First-principles data

Formula, Symmetry, System, Method, Remark, Result, expt.
Ta₃Rh₅, Amm2, -, HSE06, "doubtful: the average over energy may be far from the value at the Fermi level itself, and can even change the other way", density of states within about 0.2 eV of the Fermi level 0.552 states/eV per atom, -
Ta₃PdZn₂, P4/mmm, -, r2SCAN, -, volume 15.8 Å³/atom, -
Sc₂MoAl₂Ga, C2/m, +3.6% shear strain between [010] and [100], HSE06, -, lowest optical phonon at the zone centre (negative if imaginary) 128.5 cm⁻¹, -
B19 MoRh, Pmma, -, HSE06, -, lowest optical phonon at the zone centre (negative if imaginary) -89.82 cm⁻¹, -
GaI (gallium monoiodide), C2/m, -, M08-SO, doubtful, computed band gap 2.51 eV, -
Ag₂ScInBr₆, R3, -, PBEsol, -, elastic Debye temperature 125.3 K, -
YCu₅Te, P4/mmm, on the lattice of YPd5Te, r2SCAN+SOC, -, density of states within about 0.2 eV of the Fermi level 0.442 states/eV per atom, -
TaMo₂N, C2/m, on the lattice of TaV2N, HSE06, without LO-TO splitting, highest zone-center phonon 866 cm-1, -
HfRu₄VN₆, P3m1, -, HSE06, -, density of states within about 0.4 eV of the Fermi level 0.254 states/eV per atom, -
Ba2CuZn, R3m, at 3 GPa, r2SCAN, -, lattice constant a 4.406 Å; lattice constant c 22.79 Å; density 5.246 g/cm³; mean distance to the nearest neighbour 2.910 Å; shortest distance from Zn to its first shell of neighbours 2.544 Å; longest distance from Zn to its first shell of neighbours 2.544 Å, -
CsK₂F₃, P-3m1, -, N12, -, computed smallest direct gap 6.272 eV, -
Sn₂SiGe₂, R3m, at 6 GPa, HSE06, -, volume 24.8 Å³/atom, -
InAl₃P₃Sb, R3m, -, LDA, -, volume 23.1 Å³/atom, -
TiReS₃Se, P3m1, -, HSE06+D3(BJ), -, volume 17.6 Å³/atom, -
Sr6HfO8, Fm-3m, -, r2SCAN, -, lowest optical phonon at the zone centre (negative if imaginary) 70.37 cm⁻¹, -
Ti2In, Cmcm, "-2.25% biaxial strain in the (001) plane, other dimensions held", PBEsol, without LO-TO splitting, highest zone-center phonon 297 cm-1, -
BaMn₂Bi₂, I4/mmm, at 1 GPa, r2SCAN, -, lattice constant a 4.474 Å; lattice constant c 14.61 Å; density 7.554 g/cm³; mean distance to the nearest neighbour 3.000 Å; shortest distance from Mn to its first shell of neighbours 2.823 Å; longest distance from Mn to its first shell of neighbours 3.164 Å, "BaMn2Bi2 (ThCr2Si2-type tetragonal, I4/mmm) at ambient pressure: a = 4.49, c = 14.687 Å (300 K, powder XRD)"
LaLiSTe, R-3m, "+1.5% biaxial strain in the (10-10) plane, other dimensions held", SevenNet-0 (machine-learned potential), -, lowest optical phonon at the zone centre (negative if imaginary) 48.28 cm⁻¹, -
GaAl₃PSb₃, R3m, -, OFR2, -, volume 26.8 Å³/atom, -
Al₂In₂PAsSb₂, Fmm2, -, HSE06, -, lattice constant a 8.512 Å; lattice constant b 8.624 Å; lattice constant c 12.16 Å; density 4.708 g/cm³; mean distance to the nearest neighbour 2.536 Å; shortest distance from P to its first shell of neighbours 2.433 Å, -
Ag₅PdSn₂, I4/mmm, -, optB88-vdW, -, computed band gap 0.00 eV, -
InB₃N₄, Cm, -, r2SCAN, doubtful: two programs disagree under PBEsol, hole mass (harmonic mean over directions) 0.698 m_e, -
ZrTiTa4Mo6, C2/m, -, r2SCAN, -, lattice constant a 9.103 Å; lattice constant b 6.436 Å; lattice constant c 7.237 Å; density 11.88 g/cm³; mean distance to the nearest neighbour 2.774 Å; β of the conventional cell 108.4 °, -
In2B2N3As, Pmm2, -, r2SCAN, -, formation energy 0.03 eV/atom, -
Sr6Se3TeS2, C2/m, -, PET-OMAD-S (machine-learned potential), -, volume 29.7 Å³/atom, -
delafossite LaCuO2, R-3m, +3% uniaxial strain along [11-20], HSE06, -, lowest optical phonon at the zone centre (negative if imaginary) 111.1 cm⁻¹, -
NaRb₄NBr₂, R-3m, -, r2SCAN, -, volume 34.6 Å³/atom, -
AuC2N3, Cmcm, -, MS1, -, computed smallest direct gap 2.270 eV, -
BaSnHgO₂Cl₂, Cm, -, mBEEF, doubtful, hole mass (harmonic mean over directions) 2.315 m_e, -
Ba₃W₂O₉, R-3m, -, HSE06, -, computed smallest direct gap 4.228 eV, -
HfSiC₂, P3m1, +0.5% uniaxial strain along [0001], r2SCAN, -, "energy relative to the unstrained cell 0.179 meV/atom; uniaxial stress, positive in tension 0.917 GPa", -
Ga₃Al₃As₂Sb₄, P3m1, -, PET-MAD-S 1.6 (machine-learned potential), without LO-TO splitting, highest zone-center phonon 356 cm-1, -